Compound; Symmetry; System; Method; Remark; Result; lab value
ordered AlAs0.5Sb0.5; No. 123; -; DFT-LDA; -; lowest zone-center optical phonon frequency (negative if imaginary) -44.90 cm-1; -
Sn2C; No. 74; lattice parameters set to Ge2C values; GGA-PBE; -; D(E) averaged from about 0.2 eV below to about 0.2 eV above EF 0.392 states/eV per atom; -
Mg4ZrSiO8; C2/m; on the lattice of Mg4ZrTiO8; GGA-PBEsol; -; calculated band gap 2.92 eV; -
fluorite-type lanthanum dihydride; -; -; GGA-PBEsol; -; "D(E) averaged from about 0.2 eV below to about 0.2 eV above EF 0.314 states/eV per atom; ⟨vF⟩ 5.124 10⁵ m/s; polycrystalline shear modulus in the Voigt-Reuss-Hill approximation 32.66 GPa; Hill-averaged Young's modulus 84.27 GPa; elastic tensor component C11 91.59 GPa; elastic tensor component C12 54.68 GPa"; -
InGaAl2O6; Cm; -; GGA-PBEsol; -; mean atomic volume 10.8 A^3/atom; -
potassium tetrafluorocuprate(II); No. 12; lattice parameters set to K2AgF4 values; GGA-PBE; -; total magnetic moment per atom 0.14 μ_B/atom; -
Se3Cl2; No. 14; under uniaxial strain of -1.2% in the [100] direction; r2SCAN+D3(BJ); doubtful; hole eff. mass (directional harmonic avg.) 2.285 m0; -
HfSiO4; F-43m; +2% biaxial strain in the (111) plane; DFT-LDA; -; calculated band gap 4.64 eV; unstrained HfSiO4 (amorphous): band gap = 6.0 eV
In2VPO8; Amm2; +1.2% biaxial strain in the (001) plane; MS2; -; calculated band gap 3.14 eV; -
Ca6Sb3Br2Cl; No. 157; lattice parameters set to Ca6As3Br2Cl values; r²SCAN; -; "average distance from each atom to its closest neighbor 2.844 Å; average distance from the Sb site to its 6 nearest neighbors 2.986 Å"; -
Ga7Te10; No. 155; under uniaxial strain of +1.2% in the [1-100] direction; GGA-PBEsol; -; mean atomic volume 30.9 A^3/atom; unstrained Ga7Te10 (R32): volume = 31.10 Å³/atom (diffraction)
ordered CdCl1.5Br0.5; No. 156; -; PET-MAD-S 1.6+D3(BJ) (machine-learned potential); -; bulk elastic modulus 23 GPa; -
CoNiAl2; No. 4; pressure: 3 GPa; r²SCAN; -; D(E) averaged from about 0.2 eV below to about 0.2 eV above EF 0.723 states/eV per atom; -
ordered InP0.375As0.625; No. 160; -; GGA-PBEsol; -; calculated band gap 0.00 eV; -
ordered Sc0.5In0.5N; No. 156; -; PET-OMat-S (machine-learned potential); -; mean atomic volume 12.3 A^3/atom; -
Sr3ZrOsO7; No. 107; -; r2SCAN+rVV10; -; "D(E) averaged from about 0.4 eV below to about 0.4 eV above EF 0.172 states/eV per atom; spin polarization near EF -45.07 %"; -
ZrSi2O6; C222; -; r²SCAN; -; mean atomic volume 17.0 A^3/atom; -
LaBiFe2O6; P4/mmm; -; r²SCAN; doubtful: it includes the strain energy of another functional's geometry; ΔEf -1.96 eV atom⁻¹; -
Li2La; Fd-3m; -; GGA-PBEsol; -; ΔEf 0.12 eV atom⁻¹; -
titanium nitride; -; lattice parameters set to ScN values; TPSS; -; "D(E) averaged from about 0.2 eV below to about 0.2 eV above EF 0.551 states/eV per atom; ⟨vF⟩ 5.753 10⁵ m/s"; -
Be12Hf; No. 139; -; PET-OMat-S (machine-learned potential); -; mean atomic volume 9.0 A^3/atom; -
dihafnium sulfide; No. 194; biaxially strained by -2.4% in the (0001) plane; GGA-PBE; -; mean atomic volume 18.9 A^3/atom; -
rhombohedral barium titanate; -; under uniaxial strain of +3% in the [0001] direction; GGA-PBEsol; doubtful; me* 1.22 m0; BaTiO3 (P4mm): electron mass = 6.5 m_e (n-type)
AuPb2Ga2; No. 41; -; GGA-PBEsol; -; D(E) averaged from about 0.2 eV below to about 0.2 eV above EF 0.473 states/eV per atom; -